Calculations on ideal beta-cristobalite silicon(IV) oxide (+2.4% uniaxial deformation along [001]) with GLLB-SC yield a computed minimum vertical band gap of 10.06 eV. When unstrained SiO2 (P42/mnm) is measured, the optical gap is 8.75 eV (single crystal, 290 K, optical absorption threshold). With HSE06@PBE, we obtain for Ge1 O6 Si2 (C222, #21) (ε_biax = +1.2% in the (100) plane) a computed minimum vertical band gap of 6.269 eV. With GW (G₀W₀@PBE), we obtain for ZrSnO4 (Cmmm) a computed minimum vertical band gap of 3.681 eV. Calculations on La1 Na1 O6 Ti1 Zr1 (P2/m, #10) with WC yield a computed minimum vertical band gap of 2.319 eV. Calculations on tungstia (Pm-3m, #221) with PBEsol yield a computed minimum vertical band gap of 1.722 eV. When WO3 (P21/c) is measured, the smallest direct gap is 3.5 eV (direct optical gap, photoelectrochemical). Calculations on La2 S1 Se2 (P-6m2, #187) (ε_biax = -1.5% in the (10-10) plane) with HSE06@PBE yield a computed minimum vertical band gap of 2.598 eV. Calculations on Al3 As1 P2 (P3m1, #156) (+3.38% [11-20]/[1-100] shear strain) with GW (G₀W₀@PBE) yield a computed minimum vertical band gap of 3.101 eV. With HSEsol, we obtain for ferroelectric orthorhombic hafnium(IV) oxide (pressure: 8 GPa) a computed minimum vertical band gap of 6.170 eV. In the lab, HfO2 (monoclinic, P21/c) at ambient pressure shows a smallest direct gap of 5.61 eV (powder, 300 K, diffuse reflectance). With HSE06@PBE, we obtain for Cd1 S1 Se1 Zn1 (R3m, #160) a computed minimum vertical band gap of 2.129 eV. Measurements on Cd0.5Zn0.5S0.5Se0.5 (wurtzite, P63mc) find a band gap of 2.45 eV (film, 300 K, optical transmission). Calculations on Ge2 Pt3 Si1 Ti3 (P3m1, #156) (ε_biax = +0.5% in the (0001) plane) with PBE+SOC yield a computed minimum vertical band gap of 1.170 eV. With HSE06@PBE, we obtain for SbYS3 (R3c) (at 0.5 GPa) a computed minimum vertical band gap of 1.712 eV. Calculations on Ge1 N8 Si3 Zn4 (P-4, #81) (ε_biax = +1.6% in the (110) plane) with PBE0@PBE yield a computed minimum vertical band gap of 4.995 eV. Calculations on Ba4PbSn5O15 (P4/mmm) (+6.75% shear strain between [100] and [001]) with PBE0@PBE yield a computed minimum vertical band gap of 3.597 eV. With PBEsol+D3, we obtain for Hg1 Se4 Te1 Zn4 (Imm2, #44) (+2.4% biaxial strain in (001), no Poisson relaxation) a computed minimum vertical band gap of 0.523 eV. Calculations on Ge1 Hf2 O8 Si1 (I-4m2, #119) (+1.5% [110]/[001] shear strain) with HSE06@PBE yield a computed minimum vertical band gap of 6.803 eV. With r2SCANh, we obtain for SnO2 (P6222) (on the lattice of TiO2) a computed minimum vertical band gap of 3.800 eV. Experiment gives SnO2 (P42/mnm) a band gap of 3.6 eV (n-type). Calculations on Cu1 Li3 O3 (P4_2/mnm, #136) (ε_biax = -3% in the (001) plane) with B3LYP yield a computed minimum vertical band gap of 3.169 eV. Calculations on cubic perovskite barium metatitanate with PBE yield a computed minimum vertical band gap of 1.897 eV. Measurements on BaTiO3 (Pm-3m) find a band gap of 3.41 eV (thermal gap from high-temperature equilibrium conductivity (above 600 C), conductivity minimum vs PO2). Calculations on YCdInO4 (R3m) (on the lattice of ScCdInO4) with PBEsol yield a computed minimum vertical band gap of 1.362 eV. With HSE06@PBE, we obtain for Ge1 Hf2 O8 Sn1 (Cmmm, #65) (ε_biax = +1% in the (001) plane) a computed minimum vertical band gap of 3.741 eV. Calculations on As1 Ba1 Li1 (P-6m2, #187) (ε_biax = +2.4% in the (0001) plane) with GW (G₀W₀@PBEsol) yield a computed minimum vertical band gap of 0.994 eV. Calculations on ordered InSe0.5S0.5 (R3m, #160) with HSE06@PBE yield a computed minimum vertical band gap of 1.109 eV. With HSE06, we obtain for cuprite red copper oxide (+4.5% strain along [110], no Poisson relaxation) a computed minimum vertical band gap of 1.912 eV. Measurements on unstrained Cu2O (cuprite, Pn-3m) find a band gap of 2.0 eV. With PBE, we obtain for ordered Hf0.5Zr0.5O2 (R-3m, #166) (pressure: 8 GPa) a computed minimum vertical band gap of 3.823 eV.